DFT results

cubic SrZrO3 in Pm-3m, cubic | DFT (r2SCAN) | unit-cell parameter a 4.150 Å | theoretical density 5.268 g/cm³ | mean distance to the closest neighbouring atom 2.247 Å; vs measured: a = 4.154 Å (cubic perovskite), density 5.48 g/cm³ (cubic, theoretical (X-ray) density)
CuAu-ordered GaInSb2 in P-4m2 | MS2 | volume per atom 31 Å^3/atom
TiO2(B) | DFT (PBEsol) | theoretical density 3.732 g/cm³ | mean distance to the closest neighbouring atom 1.852 Å | unit-cell parameter a 12.18 Å | cell parameter along the b axis 3.734 Å | lattice parameter c 6.537 Å | cell angle beta (conventional cell) 107.0 deg; vs measured: density 3.73 g/cm³ (TiO2(B), monoclinic), a = 12.179, b = 3.741, c = 6.525 Å (powder, diffraction, on the paper's own axes)
Ge4SSe2Te in Pm, monoclinic, [010] axis strained uniaxially by -2% | rev-vdW-DF2 | longest Se–neighbour distance in the first coordination sphere 2.613 Å | average lateral strain 0.879 %
lead zirconium titanium oxide (Pb2ZrTiO6) in P4mm, tetragonal, [001] axis strained uniaxially by -2% | DFT (PBE) | average lateral strain 0.482 %
molybdenum sulfide (MoS3), 2D sheet | DFT (PBEsol) | ionization potential (IP) 6.1 eV
intermetallic LiZrTa in P63/mmc, hexagonal | PET-OMat-S (machine-learned potential) | G_VRH 37.33 GPa | aggregate Young's modulus Y (VRH) 98.62 GPa | elastic stiffness coefficient c11 132.5 GPa | elastic stiffness coefficient c12 77.77 GPa | elastic stiffness coefficient c13 48.20 GPa | elastic stiffness coefficient c33 220.7 GPa
BaMn9Ge4 in I4/mcm | DFT (PBE) | unit-cell parameter a 8.132 Å | lattice parameter c 12.07 Å
AuCu3-type YTl3 | WC | volume per atom 26 Å^3/atom; vs measured: volume 25.63 Å³/atom (diffraction)
hafnium molybdenum nitride (HfMoN2) in P-3m1, trigonal | PET-OMat-S (machine-learned potential) | lowest zone-center optical phonon frequency (negative if imaginary) 134.8 1/cm
Ir3Ni5Ge2Si6 in Pm, monoclinic, -1% (001) biaxial strain | PET-OMat-S (machine-learned potential) | strain-induced change in total energy 2.210 meV atom⁻¹ | average in-plane normal stress (+ tensile, − compressive) -2.666 GPa
barium calcium titanium oxide (BaCaTi2O6) in P4mm, tetragonal, -1.5% (001) biaxial strain | GW (G₀W₀@PBE) | theoretical direct gap Eg,dir 4.197 eV
Co11Pd3 in P3m1, -1.2% biaxial strain in the (0001) plane | DFT (PBEsol) | strain component in the direction normal to (0001) 0.755 %
TlF in Fm-3m | DFT (r2SCAN) | volume per atom 21 Å^3/atom; vs measured: TlF (Pma2): volume 21.63 Å³/atom (diffraction)
intermetallic ZnPb in Pm-3m, cubic | DFT (PBE) | density of electronic states g(E) within roughly 0.2 eV on either side of the Fermi level 0.480 states/eV per atom | mean Fermi speed 11.98 10⁵ m/s | G_VRH 3.59 GPa | aggregate Young's modulus Y (VRH) 10.47 GPa | elastic stiffness coefficient c11 48.25 GPa | elastic stiffness coefficient c12 40.00 GPa
Eu3CoO4 in Pm-3m | MACE-MPA-0 (machine-learned potential) | lowest zone-center optical phonon frequency (negative if imaginary) -125.3 1/cm
LiBiO3 in R-3, on the lattice of LiNbO3 | DFT (LDA) (remark: without LO-TO splitting) | highest optical phonon frequency at Γ 633 1/cm
Pd3CuIn2 in P-6m2, at 12 GPa | DFT (PBEsol) | density of electronic states g(E) within roughly 0.2 eV on either side of the Fermi level 0.327 states/eV per atom
h-ScN | hybrid DFT (HSE06) | theoretical VBM–CBM gap 1.5 eV; vs measured: ScN (Fm-3m): band gap 0.9 eV
intermetallic PdNi6Al in P4/mmm, tetragonal | DFT (PBE) | magnetic moment per atom 0.3 μ_B/atom
BaPI in Cc, monoclinic, +2.4% biaxial (010) strain at constant perpendicular cell length | PET-OMat-S (machine-learned potential) (remark: without LO-TO splitting) | highest optical phonon frequency at Γ 176 1/cm
PbGeZr2O6 in P4/mmm, tetragonal | DFT (PBEsol) | theoretical direct gap Eg,dir 1.821 eV
calcium gallium phosphide (CaGa2P2) in P63/mmc, hexagonal, at a pressure of 1 GPa | DFT (LDA) | lowest zone-center optical phonon frequency (negative if imaginary) 55.24 1/cm
intermetallic RuPtCu2Al8 in C2, monoclinic, +1% biaxial (001) strain at constant perpendicular cell length | SevenNet-l3i5 (machine-learned potential) | strain-induced change in total energy 2.295 meV atom⁻¹ | average in-plane normal stress (+ tensile, − compressive) 2.321 GPa
hcp Co, -1% (0001) biaxial strain | DFT (PBEsol) | strain component in the direction normal to (0001) 0.561 %
zinc indium manganese oxide (ZnInMnO4) in Imma, orthorhombic | PBE+U | formation energy -1.9 eV/atom
aluminum sulfide (Al3S4) in Fd-3m, cubic | PET-MAD-S 1.6 (machine-learned potential) | aggregate compressional wave velocity VP 6.896 km s⁻¹ | polycrystalline shear wave velocity 3.596 km s⁻¹ | Debye temperature ΘD from the average sound velocity 455.4 K
KNaH2S2 in Pm, monoclinic, -1.5% biaxial (001) strain at constant perpendicular cell length | DFT (PBE) (remark: without LO-TO splitting) | highest optical phonon frequency at Γ 2570 1/cm
HfSi4C3Ge2 in R3m | rev-vdW-DF2 | theoretical density 5.372 g/cm³ | mean distance to the closest neighbouring atom 2.098 Å | unit-cell parameter a 3.062 Å | lattice parameter c 53.93 Å | average distance from the Hf site to its first coordination shell 2.161 Å
4H-SiC in P63mc, hexagonal, +2% biaxial (11-20) strain at constant perpendicular cell length | DFT (PBEsol) | lowest zone-center optical phonon frequency (negative if imaginary) 187.0 1/cm | average electronic part of the relative permittivity 7.330 | n_avg (long-wavelength limit, mean over directions) 2.708; vs measured: unstrained SiC (4-layer polytype, P63mc): electronic permittivity 6.78 (along c, fit to measured refractive indices); unstrained SiC (4H, P63mc): refractive index 2.7
intermetallic Fe2Ga3Al3 in P2/m, monoclinic, +1% (001) biaxial strain | DFT (PBE) | volume per atom 16 Å^3/atom
Rh | GFN1-xTB (tight binding) | aggregate compressional wave velocity VP 5.073 km s⁻¹ | polycrystalline shear wave velocity 2.688 km s⁻¹ | Debye temperature ΘD from the average sound velocity 369.0 K; vs measured: longitudinal speed of sound 6190 m/s (fcc, 293 K), transverse speed of sound 3470 m/s, Debye temperature 478 K (calorimetric, low-temperature limit)